O3-LiCoO₂ ((0001) biaxial strain, ε = +1.5%) was studied in RPBE (remark: without LO-TO splitting), where its highest-frequency Γ mode without LO–TO splitting equals 546 cm^-1. Experimentally, unstrained LiCoO2 (rhombohedral layered, R-3m) has a highest zone-centre phonon of 595 cm⁻¹ (Raman spectroscopy).
Nb3Sb (Pm-3n) (-3.6% uniaxial strain along [001]) was studied in PBE, where its strain energy equals 21.60 meV atom⁻¹ and its σ_uniaxial (tensile > 0) equals -10.63 GPa.